With PBE0, we obtain for Bi12GeO20 (I23) an ε_∞ of 5.24.

With PBE, we obtain for monoclinic Ti4Sm2BaO12 (Pm) an ε_∞ of 5.91.

With BLYP, we obtain for wurtzite GaN (P63mc) an ε_∞ of 6.08. Measurements on GaN (P63mc) find an electronic permittivity of 5.3.

Calculations on Ba3NiSb2O9 (P63mc) (on the r2SCAN+U structure) with PBEsol+U (remark: on the structure from r²SCAN+U) yield an ε_∞ of 4.78.

With r²SCANh, we obtain for cubic strontium nitrate (Pa-3) an ε_∞ of 2.42. When Sr(NO3)2 (Pa-3) is measured, the electronic permittivity is 2.46.

Calculations on double perovskite TaAlCa2O6 (based on the r²SCAN-rVV10 crystal structure) with r2SCAN yield an ε_∞ of 4.00.

Calculations on NaCl-type lithium iodide (based on the r²SCAN-rVV10 crystal structure) with r2SCAN yield an ε_∞ of 3.87. Experiment gives it an electronic permittivity of 3.8 (tabulated).

Calculations on spinel CdCr2O4 (Fd-3m) with PBEsol yield an ε_∞ of 6.47. Experiment gives it an electronic permittivity of 4.6 (cubic spinel, single crystal, infrared reflectivity fit).

Calculations on rock-salt RbF (Fm-3m) with HSE06+D3 yield an ε_∞ of 2.02. In the lab, RbF (Fm-3m) shows an electronic permittivity of 1.93 (square of refractive index).

Calculations on monoclinic samarium orthophosphate (P2_1/c) with HSE06+D3 yield an ε_∞ of 3.20.

Calculations on triclinic thallium antimony sulfide with PBE+D3 yield an ε_∞ of 11.1. Measurements on it find an electronic permittivity of 10.732 (300 K, refractive index dispersion).

With r²SCAN+D3, we obtain for aluminum antimonide an ε_∞ of 10.1. When it is measured, the electronic permittivity is 10.24 (zincblende, from refractive index).